Crystal; Space group; Case; measured; Theory; Result
Tl2Ga2S2TeSe; Pm; -; -; PET-MAD-S 1.6 (machine-learned potential); bulk modulus B0 21 GPa
SrB2SiS6; P1; -; -; DFT (r2SCAN); V/N 18.7 A^3/atom
Mn2CrSn; F-43m; -; -; hybrid DFT (HSE06); "DOS near EF (about ±0.2 eV) 0.465 states/eV per atom; spin polarisation in the vicinity of the Fermi level -49.76 %; elastic stiffness c11 49.71 GPa; elastic stiffness c12 57.88 GPa; elastic stiffness c44 58.01 GPa; largest on-site spin moment 4.546 μB"
CdZrNi2; P4/mmm; -; -; SevenNet-l3i5 (machine-learned potential); V/N 16.1 A^3/atom
RbScTe2; R-3m; -; -; DFT (r2SCAN); V/N 34.4 A^3/atom
MnIrCoGe; F-43m; -; -; DFT (PBEsol); bulk modulus B0 235 GPa
AgRhS2; R-3m; -; -; SOGGA; computed minimum vertical band gap 0.898 eV
HfZrMoNi; P4mm; -; -; DFT (PBEsol); "elastic stiffness c13 105.2 GPa; elastic stiffness c33 242.8 GPa; elastic stiffness c44 48.10 GPa; νH 0.347; longitudinal acoustic velocity (polycrystalline average) 4.695 km/s; transverse sound velocity vt of the polycrystalline aggregate 2.275 km/s"
Zr4Si2CN; P-3m1; -; -; HISS; lowest zone-centre optic mode frequency (negative when imaginary) 91.10 1/cm
Si2GeAl; Cm; -; -; DFT (r2SCAN); "density ρ 3.784 g/cm^3; ⟨dNN⟩ 2.471 Å; a-axis length 5.594 Å; lattice parameter b 5.049 Å; c-axis length 5.533 Å; conventional unit cell angle β 119.0 °"
HfAs2O6F2; P-3m1; -; -; DFT (LDA); computed minimum vertical band gap 3.800 eV
L12 ZnPt3; Pm-3m; on the lattice of MnPt3; -; hybrid DFT (HSE06); computed energy band gap 0.00 eV
Ag2SiTe3; Cmc21; -; -; DFT (PBEsol); bulk modulus B0 49 GPa
L12 Mn3Ge; Pm-3m; +1.2% uniaxial strain along [001]; unstrained Mn3Ge (Pm-3m): ordered moment 0.87 μB (powder, for Mn, saturation magnetisation per Mn); r2SCAN+SOC; "DOS near EF (about ±0.2 eV) 0.631 states/eV per atom; largest on-site spin moment 3.199 μB; largest magnitude of the atomic orbital moment μL 0.004 μB"
BaLa2S4; Fd-3m; -; -; ωB97X; computed energy band gap 7.97 eV
Ti; P6/mmm; +2.4% uniaxial strain along [1-100]; -; DFT (r2SCAN); "average Fermi velocity 2.071 10⁵ m/s; strain energy per atom 5.329 meV per atom; uniaxial stress σ (positive in tension) 4.152 GPa"